Calculated properties

Q: What does PBEsol give for a (001) film of TaB (about 8 Å thick, with W for the outermost Ta)?
A: The N(E) within ~0.2 eV of EF is 0.545 states/eV per atom.

Task: estimate the r2SCAN result for MgHf2O5 (Cmcm, No. 63) (remark: doubtful).
Answer: directional harmonic mean hole mass ⟨1/mh*⟩⁻¹ 1.050 m0

Task: estimate the PBE+D3(BJ) result for scandium replacing tungsten (Sc_W) in WVSe4 (P-6m2, No. 187) (1 in 4).
Answer: a 3.335 Å, unit cell dimension c 12.45 Å, average nearest-neighbor distance at the 6-coordinate dopant site 2.613 Å and ΔV_atom/V_atom 2.267 %

Q: What does PBE give for the (100) surface plane of ordered Ga0.6Al0.4Sb (I-4m2, No. 119) (8.8 Å film)?
A: The IP is 4.67 eV.

Q: What does PBE give for a neutral C interstitial in TiSiC2 (R3m) (28-atom cell)?
A: The maximum host-atom displacement is 1.172 Å.

Task: estimate the PET-MAD-S 1.6 (machine-learned potential) result for Cd3F2BrCl3 (Fmm2, No. 42).
Answer: highest zone-center phonon frequency of the computed cell 521.1 cm⁻¹ and mixing energy relative to Cd3F2Br4 and Cd3F2Cl4 in the I4/mmm structure -0.043 meV/atom

Task: estimate the PBE result for the (100) surface plane of Sr2GaTaO6 (I4/m, No. 87) (11.1 Å film) (remark: doubtful: it includes the strain energy of another functional's geometry).
Answer: surface energy 1.13 J/m^2

Task: estimate the r2SCANh result for Sr2TiSnO6 (I4/m, No. 87) (remark: doubtful: it includes the strain energy of another functional's geometry).
Answer: mixing energy relative to SrTiO3 and SrSnO3 in the I4/mcm structure 3.557 meV/atom

Task: estimate the LDA result for the (001) surface plane of tetragonal LaNbO4 (5.9 Å film).
Answer: EA 3.08 eV

Q: What does PBE give for InGaSc6N8 (Fmm2)?
A: The crystallographic density Dx is 4.353 g/cc, the average nearest-neighbor distance is 2.102 Å, the a is 7.386 Å, the b is 9.111 Å, the unit cell dimension c is 12.84 Å and the average distance between Ga and its 5 nearest neighbours is 2.127 Å.

Q: What does HSE06@PBE give for the (0001) surface of Ga3NO3 (P63/m) (6.2 Å film)?
A: The EA is 4.27 eV.

Task: estimate the PBE result for CdHg2STe2 (P3m1, No. 156) (remark: without LO-TO splitting).
Answer: top zone-centre optical mode 224 cm⁻¹

Task: estimate the r2SCAN result for a neutral missing nitrogen atom (Va_N) (next to 3 Nb and 3 V) in Nb2V2CN3 (Imm2, No. 44) (32-atom cell, from the pure elements).
Answer: formation enthalpy 3.43 eV

Q: What does r2SCAN give for a two-dimensional (2D) nanosheet of PbSe?
A: The EA is 2.95 eV.

Q: What does r2SCAN give for Li2ScInO4 (I-4m2)?
A: The K0 is 114 GPa.

Task: estimate the PBE result for a neutral Ta vacancy (site 1 of 2) in MgHfTa2O8 (P2) (24-atom cell).
Answer: calculated maximum bandgap in the neighbourhood of the Fermi energy 3.287 eV and calculated HOMO-LUMO energy gap ΔEHL 0.000 eV

Task: estimate the rev-vdW-DF2 result for bromine replacing tellurium (BrTe) (3-fold site) in PbSb2Te4 (R-3m, No. 166) (1 in 16).
Answer: calculated maximum bandgap in the neighbourhood of the Fermi energy 0.257 eV and calculated HOMO-LUMO energy gap ΔEHL 0.000 eV

Task: estimate the GFN1-xTB (tight binding) result for Ti2CN (P4/mmm).
Answer: volume per atom 9.5 Å³ per atom

Task: estimate the PBEsol result for the (110) surface plane of CuZr2 (I4/mmm, No. 139) (11.3 Å film).
Answer: WF 3.90 eV

Task: estimate the r2SCAN+D3(BJ)-ATM result for InGaSb2 (Pmn21).
Answer: volume per atom 31.5 Å³ per atom

Q: What does MACE-MPA-0 (machine-learned potential) give for PtPd2Hg (C2/m)?
A: The volume per atom is 16.7 Å³ per atom.

Task: estimate the PBE+D3(BJ) result for SbSI (Pnma, No. 62).
Answer: volume per atom 28.8 Å³ per atom
Experimentally, SbSI (Pnma) has a volume of 29.73 Å³/atom (diffraction).

Task: estimate the PW91 result for the (101) surface of CoNiSi4 (P4/mmm) (9.3 Å film).
Answer: WF 4.96 eV

Q: What does rev-vdW-DF2 give for a two-dimensional (2D) nanosheet of BiSbSeTe2 (R3m, No. 160) (1 layer) (remark: doubtful)?
A: The EA is 4.62 eV.

Q: What does PBEsol give for a neutral germanium-on-silicon antisite (GeSi) in Ge5Si (Imm2, No. 44) (under -0.75% of biaxial strain in the (001) plane, 54-atom cell)?
A: The mean outward relaxation of the nearest neighbours around the defect is 0.037 Å and the maximum host-atom displacement is 0.038 Å.

Task: estimate the PBE result for the (010) surface plane of BiSb (P21/m, No. 11) (8.9 Å film).
Answer: average nearest-neighbor distance 2.951 Å, film thickness (nucleus to nucleus) 6.759 Å and shortest interatomic distance 2.892 Å

Q: What does PBEsol give for the (100) surface plane of TaNbO5 (Pmn21, No. 31) (5.8 Å film)?
A: The EA is 3.90 eV.

Task: estimate the PBE result for the (11-20) surface plane of Li2TaNbO6 (R-3, No. 148) (10.3 Å film).
Answer: EA 3.92 eV

Task: estimate the r2SCAN result for the (001) surface plane of rock-salt ScN (6.8 Å film).
Answer: calculated Eg^dir 0.538 eV
Measurements on bulk ScN (rock-salt, Fm-3m) find a smallest direct gap of 2.1 eV.

Q: What does MACE-MPA-0 (machine-learned potential) give for YScNb2O8 (P2, No. 3)?
A: The G_VRH is 33.06 GPa, the VRH-averaged elastic modulus E is 90.96 GPa, the highest zone-center phonon frequency of the computed cell is 770.7 cm⁻¹, the isotropic Poisson ratio (VRH) is 0.376, the longitudinal wave velocity of the polycrystalline aggregate is 5.823 km s⁻¹ and the aggregate shear-wave velocity VS is 2.598 km s⁻¹.

Task: estimate the PBE result for Cs2PtCl6 (Fm-3m, No. 225).
Answer: highest zone-center phonon frequency of the computed cell 317.7 cm⁻¹

Q: What does PBE give for a neutral missing tungsten atom (VW) (site 3 of 3) in HfWN2 (P3, No. 143) (36-atom cell, from the pure elements)?
A: The formation enthalpy is 1.26 eV.